With AM05, we obtain for sodium titanium disulfide in P-3m1 an electronic density of states near the Fermi level (within about 0.2 eV) of 0.575 states/eV per atom and an average band velocity magnitude at EF of 3.290 10⁵ m/s.

Calculations on carbon suboxide in Cmce with r²SCAN+D3(BJ) yield an electron effective mass of 1.52 mₑ.

When C10H10Cl4N2Pt (C2/m) at ambient pressure is measured, the volume is 11.74 Å³/atom (173 K, diffraction). Calculations on C10H10Cl4N2Pt in C2/m (at a pressure of 1.5 GPa) with rVV10 yield a volume per atom of 10.9 A^3/atom.

With r²SCAN+D3(BJ)-ATM, we obtain for α-Mg2P2O7 in P21/c (remark: doubtful: it includes the strain energy of another functional's geometry) a heat of formation of -2.80 eV atom⁻¹.

With optB88-vdW, we obtain for Sn3Se2Te in P-3m1 a bulk modulus K of 46 GPa.

Calculations on MnAl3 in P4_2/mnm with DFT (PBEsol) yield a volume per atom of 15.9 A^3/atom.

Experiment gives unstrained CuGaTe2 (chalcopyrite, I-42d) a = 6.013, c = 11.92 Å and a density of 5.99 g/cm³. With hybrid DFT (HSE06), we obtain for chalcopyrite copper gallium telluride (uniaxially strained by +0.5% along [110]) a cell parameter a of 6.078 Å, a c-axis lattice parameter of 12.00 Å, a density ρ of 5.821 g/cc, an average nearest-neighbour interatomic distance of 2.608 Å, a min. Te–1NN distance of 2.596 Å and a longest center-to-vertex distance in the Te coordination polyhedron of 2.645 Å.

Calculations on Ag7Cu in C2/m with DFT (PBEsol) yield a heat of formation of 0.04 eV atom⁻¹.

Calculations on potassium cyanide in Cc with DFT (PBEsol) yield a volume per atom of 22.1 A^3/atom.

With DFT (r2SCAN), we obtain for lanthanum zirconate in C2/m (-1.5% biaxial strain parallel to (001)) an electron effective mass of 0.54 mₑ.

Calculations on MnAu6Zn in C2/m with MS1 (remark: doubtful: it includes the strain energy of another functional's geometry) yield a heat of formation of -0.21 eV atom⁻¹.

Calculations on C10H10Cl2CdN6O2 in P-1 (-1.2% biaxial strain parallel to (001)) with rVV10 yield a ΔE vs. the undeformed cell of 0.335 meV per atom and a mean in-plane normal stress in the tension-positive convention of -0.440 GPa.

Calculations on Co2Pt4AuCu in P4mm (+3% biaxial (110) strain at constant perpendicular cell length) with DFT (PBEsol) yield an average nearest-neighbour interatomic distance of 2.644 Å, a min. Au–1NN distance of 2.758 Å and a longest center-to-vertex distance in the Au coordination polyhedron of 2.996 Å.

With DFT (r2SCAN), we obtain for Sc4TiCd5 in P4/mmm (remark: doubtful) a volume per atom of 21.2 A^3/atom.

Calculations on YTiF6 in Fm-3m (+0.5% biaxial strain in the (110) plane) with hybrid DFT (HSE06) yield a largest atomic spin magnetic moment of 0.906 Bohr magnetons.

With vdW-DF-cx, we obtain for HfTaW2C4 in C2/m an electronic density of states near the Fermi level (within about 0.2 eV) of 0.224 states/eV per atom.